Calculated properties

| Crystal | Symmetry | experiment | Functional | Cell volume per atom [Å³/atom] |
|---|---|---|---|---|
| tetragonal Pr2Zr2O5S2 | I4/mmm | - | MACE-MPA-0 (machine-learned potential) | 18.2 |
| K4CdAs2 | R-3m | volume = 38.42 Å³/atom (diffraction) | DFT (PBEsol) | 37.5 |